Experimentally, C10H8Br2Fe (P21) has a highest zone-centre phonon of 3110 cm⁻¹ (powder, 295 K, FTIR in KBr pellet). Within r²SCAN+D3(BJ), C10H8Br2Fe (space group P21, No. 4) (remark: without LO-TO splitting) is found to have a highest phonon wavenumber at q = 0 (without LO–TO splitting) of 3248 cm^-1. Within HSE06 hybrid DFT, TaMn2P2 (space group I4/mmm, No. 139) (on the lattice of ZrMn2P2) is found to have a computed energy gap of 0.00 eV. In the lab, MnGa4 (Im-3m) shows an ordered moment of 0.8 μB (cubic PtHg4 type, for Mn, 1.5 K, neutron powder diffraction). MnGa4 (space group Im-3m, No. 229) was studied in PBEsol+SOC (remark: not the ground state), where its near-Fermi-level density of states (DOS, window half-width ≈ 0.2 eV) equals 0.446 states/eV per atom, its maximum site-projected spin moment equals 0.584 Bohr magnetons and its maximum absolute local orbital moment equals 0.005 Bohr magnetons. Nb3Cr5C4 (space group P4mm) (no spin) was studied in optPBE-vdW, where its near-Fermi-level density of states (DOS, window half-width ≈ 0.4 eV) equals 0.716 states/eV per atom. Within PET-MAD-S 1.6 (machine-learned potential), In3GaPSb3 (space group Pm, No. 6) is found to have a Voigt–Reuss–Hill shear modulus of 24.57 GPa, an E_Hill of 62.96 GPa, a Poisson's ratio (Voigt–Reuss–Hill average) of 0.281, a hardness (Vickers, empirical estimate) of 3.710 GPa, a longitudinal acoustic velocity (polycrystalline average) of 3.848 km s⁻¹ and a speed of sound (shear waves, polycrystal) of 2.122 km s⁻¹. ScRh4Al3 (space group R-3m, No. 166) was studied in DFT-LDA, where its computed energy gap equals 0.00 eV. Within PET-MAD-S 1.6 (machine-learned potential), LaTiP2 (space group R-3m) is found to have a lowest zone-center optical phonon frequency (negative if imaginary) of 132.6 cm^-1. Within HSE06+BSE, zinc molybdate (space group I41/a, No. 88) is found to have an E_b^exc of the direct-exciton ground state of 0.545 eV and a refractive index at 589 nm including excitonic effects of 2.390.